DFT results

When TiCdCu2S4 (space group I-42m, tetragonal) is calculated with DFT-PBEsol (remark: doubtful), the hole effective mass (harmonic mean over directions) is 1.021 m_0.
We ran DFT-r2SCAN on In2SiO (space group I-42d, tetragonal) (remark: without LO-TO splitting) and found that its top zone-centre optical mode is 363 cm⁻¹.
We ran DFT-HSE06 on uranium nitride bromide (UNBr) (space group P4/nmm, tetragonal) (remark: doubtful) and found that its calculated electronic band gap is 0.6 eV.
When Hg4CdSe2Te3 (space group Imm2) (+1% biaxial strain in the (010) plane, other dimensions held) is calculated with DFT-r2SCAN (remark: without LO-TO splitting), the top zone-centre optical mode is 161 cm⁻¹.
When NaCl-type indium phosphide (under biaxial strain of +1% in the (110) plane) is calculated with vdW-DF-C09, the lowest zone-center optical phonon frequency (negative if imaginary) is 150.8 cm⁻¹.
We ran LDA (VWN) on lanthanum nitride (LaN) (space group P63/mmc, hexagonal) (cell parameters taken from YN) and found that its density of states within about 0.2 eV of the Fermi energy is 0.274 states/eV per atom and its ⟨v_F⟩ is 3.751 10⁵ m/s.
When Zn4SbPN6 (space group Cm, monoclinic) is calculated with TASK, the hole effective mass (harmonic mean over directions) is 0.852 m_0.
When Au2MgF8 (space group C2/m, monoclinic) is calculated with optB88-vdW, the volume per atom is 14 A^3/atom. Measurements on Au2MgF8 (P21/c) find a volume of 14.02 Å³/atom (diffraction).
When MnFe3Ta2 (space group R-3m, rhombohedral) is calculated with DFT-r2SCAN, the net spin moment is 1.3 Bohr magnetons per atom.
We ran DFT-PBEsol on Al2AsSb (space group I-42d, tetragonal) ((001)-plane biaxial strain: +2.4%, cell clamped out of plane) and found that its strain energy per atom is 12.14 meV atom⁻¹ and its average in-plane normal stress (+ tensile, − compressive) is 3.020 GPa.
When K2RbLiOI2 (space group I4mm, tetragonal) is calculated with DFT-PBEsol (remark: doubtful), the hole effective mass (harmonic mean over directions) is 1.577 m_0.
When MnBa2O3 (space group Immm, orthorhombic) is calculated with DFT-r2SCAN, the volume per atom is 17 A^3/atom. As measured, MnBa2O3 (Cc) has a volume of 17.88 Å³/atom (diffraction).
When MgSb2O6 (space group C2/m) is calculated with DFT-PBEsol (remark: without LO-TO splitting), the top zone-centre optical mode is 775 cm⁻¹.
We ran DFT-HSE06 on GaAl6N3As4 (space group R3m, rhombohedral) (remark: doubtful: it includes the strain energy of another functional's geometry) and found that its formation energy from the elements is -0.5 eV atom⁻¹.
We ran DFT-HSE06 on InGa5As6 (space group R3) and found that its calculated minimum vertical band gap is 1.095 eV.
When SnPb2MgTe2S2 (space group P2/m, monoclinic) is calculated with PET-OMat-S (machine-learned potential) (remark: doubtful: the cell and its end members may not have kept one structure), the enthalpy of mixing ΔH_mix from the P2/m end members MgPb2SnTe4 and MgPb2SnS4 is 76.86 meV atom⁻¹.